DFT results

PET-MAD-S 1.6 (machine-learned potential) predicts that YW5 in P2/m has a V/N of 17 Å^3/atom.
SevenNet-0 (machine-learned potential) predicts that Ca2AuO2Br in R-3m (-4.5% (0001) biaxial strain) has a V/N of 19 Å^3/atom.
Measurements on TiHg (P4/mmm) find a volume of 18.29 Å³/atom (diffraction). OFR2 predicts that TiHg in P4/mmm has a V/N of 18 Å^3/atom.
r²SCAN+D3(BJ) gives InGa3Ge4O14 in R-3m a V/N of 10 Å^3/atom.
HISS+SOC predicts that LaCu2InO4 in P-3m1 (-1.5% biaxial strain in the (0001) plane) has a V/N of 16 Å^3/atom.
r2SCAN predicts that CdHgSe2 in Cm (-0.75% (001) biaxial strain) has a V/N of 29 Å^3/atom.
HSE06 predicts that AgCuZnGeS4 in I-4 has a V/N of 20 Å^3/atom.
PBEsol predicts that Li2AcBSeS3 in Cm has a V/N of 19 Å^3/atom.